Computed values

Formula	Symmetry	Method	Volume [Å³/atom]	lab value
NaCa3IrO6	R-3c	DFT (r2SCAN)	12.4	-
CoMoTeO6	P2_12_12	r²SCAN+U+rVV10	12.8	volume 13.10 Å³/atom (diffraction)